Computed values

When a (11-20) slab of CuRu (about 8 Å thick, with Mn for the outermost Ru) is calculated with PBEsol, the theoretical VBM–CBM gap is 0.0 eV.
When the (100) surface of Ga4Al2AsSb5 (space group C2) (12.8 Å film) is calculated with PET-OMAD-S (machine-learned potential), the surface formation energy is 0.6 J/m2.
We ran r²SCAN+rVV10 on IPdTe (space group P42/mmc) and found that its density of states within about 0.4 eV of the Fermi energy is 0.455 states/eV per atom.
We ran r2SCAN on Mg3Zn3SeO5 (space group R32) and found that its ρ is 4.544 g cm⁻³, its nearest-neighbor distance averaged over all atoms is 2.004 Å, its unit-cell parameter a is 6.319 Å, its c lattice constant is 13.57 Å, its average bond length from O to its 5 closest atoms is 2.132 Å and its average bond length from Se to its 5 closest atoms is 2.417 Å.
We ran LDA on Pd13Sn2(100) (space group P-1) (9.0 Å film) and found that its density of states within about 0.2 eV of the Fermi energy is 1.115 states/eV per atom.
When the (11-20) surface of TlCdSbBr6 (space group P312) (7.1 Å film) is calculated with HSE06, the nearest-neighbor distance averaged over all atoms is 2.643 Å, the slab thickness between the outermost nuclei is 6.495 Å and the separation of the closest pair of atoms is 2.538 Å.
We ran SevenNet-0 (machine-learned potential) on the (100) surface of BaAgBi (space group P4/nmm) (10.0 Å film) and found that its surface formation energy is 0.3 J/m2.
When Co4Fe (space group P-3m1) is calculated with LDA, the density of states within about 0.4 eV of the Fermi energy is 1.340 states/eV per atom, the spin polarisation in the vicinity of the Fermi level is -23.10 % and the largest local spin magnetic moment μ_spin is 2.175 μ_B.
We ran PBEsol+DMFT on V_{Sr}× (site 1 of 2) in GaO8RuSr4 (space group Cmmm) (28-atom cell) (remark: not the ground state) and found that its largest local d moment surviving at long times in the paramagnet is 1.482 μ_B and its largest instantaneous d-shell magnetic moment is 2.125 μ_B.
We ran PBEsol on Y_{Ti} in rutile O2Ti (1 in 8) and found that its unit-cell parameter a is 4.671 Å, its c lattice constant is 3.014 Å, its average distance from the impurity site to the 6 nearest atoms is 2.196 Å and its per-atom volume change ΔV/V0 is 6.090 %.
When Ba9In4 (space group I4/m) is calculated with HSE06, the density of states within about 0.4 eV of the Fermi energy is 1.003 states/eV per atom.
When Bi substituting for S (next to 2 Cu and 2 Ge) in Cu2GeS3 (space group Imm2) (1 in 15) is calculated with r²SCAN+SOC, the density of states within about 0.4 eV of the Fermi energy is 0.187 states/eV per atom.
We ran HLE16 on Co_{Au} in AuNaO2 (space group Cmcm) (1 in 8) and found that its theoretical maximum gap around the Fermi energy is 0.708 eV and its theoretical energy gap between occupied and unoccupied states is 0.708 eV.
We ran HSE06 on Ga_{Ge}× in GaGe2Sb (space group I-42d) (32-atom cell, from the pure elements) (remark: doubtful: it includes the strain energy of another functional's geometry) and found that its formation energy is 0.2 eV.
We ran r2SCAN on a sheet of Hf4S4TeSe3 and found that its electron affinity χ is 4.9 eV.
When Na_{Rb}× in NaRbSe (space group P4/nmm) (24-atom cell) is calculated with HSE06, the theoretical maximum gap around the Fermi energy is 2.695 eV and the theoretical energy gap between occupied and unoccupied states is 2.695 eV.
We ran r²SCAN+D3(BJ)-ATM+SOC on BaGa2Ir (space group P63/mmc) and found that its density of states within about 0.2 eV of the Fermi energy is 0.684 states/eV per atom.
When PdGeBi (space group C2/m) is calculated with HISS, the theoretical VBM–CBM gap is 0.0 eV.
We ran LDA on BiPt8 (space group C2/m) and found that its density of states within about 0.4 eV of the Fermi energy is 1.070 states/eV per atom.
When the (11-20) surface of Hf2CBi (space group P63/mmc) (6.8 Å film) is calculated with SevenNet-0 (machine-learned potential), the surface formation energy is 1.4 J/m2.
When O_{i}× in ordered Mg0.125Cd0.25Zn0.625O (space group Pm) (32-atom cell) is calculated with LDA, the theoretical maximum gap around the Fermi energy is 0.227 eV and the theoretical energy gap between occupied and unoccupied states is 0.227 eV.
When CaMgAuAl (space group C2/m) is calculated with MACE-MPA-0 (machine-learned potential), the B0 is 52 GPa.
We ran SevenNet-l3i5 (machine-learned potential) on ZrPtNi3Pd (space group R3m) and found that its Debye temperature from elastic constants is 302.2 K.
When a (110) slab of NiY2Zn (about 10 Å thick, with Lu for the outermost Y) is calculated with HSE06, the theoretical VBM–CBM gap is 0.0 eV.
We ran PBEsol on V_{Ni}× in AlNi2O4 (space group I41/amd) (28-atom cell) and found that its density of states within about 0.4 eV of the Fermi energy is 0.376 states/eV per atom, its spin polarisation in the vicinity of the Fermi level is 65.57 %, its net magnetic moment of the simulation cell (spin only) is 7.999 μ_B and its largest local spin magnetic moment μ_spin is 1.352 μ_B.
We ran PBEsol on C3GeSi3Sn(010) (space group Amm2) (6.9 Å film) and found that its WF is 4.8 eV.
Experiment gives undoped MgB7 (Imma) a band gap of 1.9 eV (single crystal, UV-vis spectroscopy). We ran LDA on Y substituting for Mg (12-fold site) in MgB7 (space group Imma) (1 in 4) and found that its theoretical maximum gap around the Fermi energy is 0.625 eV and its theoretical energy gap between occupied and unoccupied states is 0.000 eV.
When Na_{Li} in LiMoO4Rb (space group Cc) (1 in 4) is calculated with r2SCAN, the substitution energy is 0.8 eV.
When In2IrZn (space group P63/mmc) is calculated with BEEF-vdW (remark: doubtful: it includes the strain energy of another functional's geometry), the formation energy is -0.1 eV/atom.
We ran HSEsol on FeRh4 (space group I4/mmm) (remark: not the ground state) and found that its density of states within about 0.2 eV of the Fermi energy is 0.678 states/eV per atom, its spin polarisation in the vicinity of the Fermi level is -12.77 % and its largest local spin magnetic moment μ_spin is 3.606 μ_B.
When V_{Ge}× in Ge2Ta3 (space group P4/mbm) (30-atom cell) is calculated with HSE06, the density of states within about 0.4 eV of the Fermi energy is 0.360 states/eV per atom.
When Vac_{Ru}× (site 1 of 3) in Ru5Sc4V (space group P4/mmm) (40-atom cell) is calculated with r2SCAN, the density of states within about 0.4 eV of the Fermi energy is 0.580 states/eV per atom.